First-principles data

monoclinic Ge$_{3}$O$_{8}$Ti (space group C2/m, #12), on the lattice of Ge3SiO8
functional: PBEsol
mean distance to the nearest neighbour: 1.855 Å
mean distance from the Ti site to its 6 nearest neighbours: 1.904 Å

WS2 (space group Pnma)
functional: GFN1-xTB (tight binding)
volume: 17.9 Å³ per atom
observed: WS2 (R3m): volume 17.74 Å³/atom (diffraction)

MnVCrO4 (space group C2/c)
functional: PBE+U
lattice constant a: 8.617 Å
lattice constant b: 8.664 Å
lattice constant c: 6.088 Å
β of the conventional cell: 134.8 °

tetragonal AlLa$_{2}$O$_{6}$Sc (space group P4/mmm, #123), at 6 GPa
functional: PET-OMAD-S (machine-learned potential)
volume: 11.7 Å³ per atom

rhombohedral Ba$_{3}$O$_{8}$P$_{2}$ (space group R-3m, #166)
functional: PBEsol
volume: 14.6 Å³ per atom
observed: volume 14.63 Å³/atom (300 K, diffraction)

rhombohedral Co$_{10}$MoNb (space group R-3, #148)
functional: PW91
density of states within about 0.4 eV of the Fermi level: 1.280 states/eV per atom
spin polarisation near the Fermi level: -29.22 %
largest spin moment on one atom: 1.089 μB

trirutile-type MgO$_{6}$Ta$_{2}$, at 8 GPa
functional: HSE06@PBE
calculated smallest direct gap: 4.960 eV
observed: MgO6Ta2 (P42/mnm): optical gap 4.28 eV (at an unstated temperature, from the absorption edge in transmission, on a single crystal)

trigonal N$_{4}$Nb$_{2}$TaZr (space group P3m1, #156), +1.2% biaxial strain in the (0001) plane
functional: LAK
density of states within about 0.2 eV of the Fermi level: 0.248 states/eV per atom

monoclinic MoO$_{8}$TiV$_{2}$ (space group Cm, #8)
functional: MACE-MPA-0 (machine-learned potential)
shear modulus (Hill average): 45.06 GPa
Young's modulus (Hill average): 122.1 GPa

InAuO (space group P4/mmm)
functional: PBEsol
density of states within about 0.2 eV of the Fermi level: 0.347 states/eV per atom
mean Fermi velocity: 6.089 10⁵ m/s

beta-Si3N4 (space group P63/m)
functional: revPBE+D3(BJ)
remark: doubtful: it includes the strain energy of another functional's geometry
energy relative to the P31c structure: -7.63 meV/atom

wurtzite ZnSe (space group P63mc), +3% biaxial strain in the (0001) plane, other dimensions held
functional: PBE
remark: without LO-TO splitting
highest zone-center phonon frequency: 191 cm⁻¹
observed: unstrained ZnSe (zinc blende, F-43m): highest zone-centre phonon 205 cm⁻¹ (powder, 300 K, Raman scattering)

Ba2TiSnO6 (space group P4/mmm), on the lattice of Pb2TiSnO6
functional: PBE
calculated band gap: 1.95 eV

tetragonal Ge$_{2}$Nb (space group I4/mmm, #139), at 3 GPa
functional: PBEsol
density of states within about 0.2 eV of the Fermi level: 0.301 states/eV per atom
mean Fermi velocity: 7.012 10⁵ m/s

HfRu2IrO8 (space group C2/m), +1.2% axial strain in the [100] direction
functional: PBE
volume: 11.3 Å³ per atom

hexagonal Mg$_{2}$O$_{3}$Zn (space group P-6m2, #187)
functional: HSE06@PBE
calculated band gap: 3.54 eV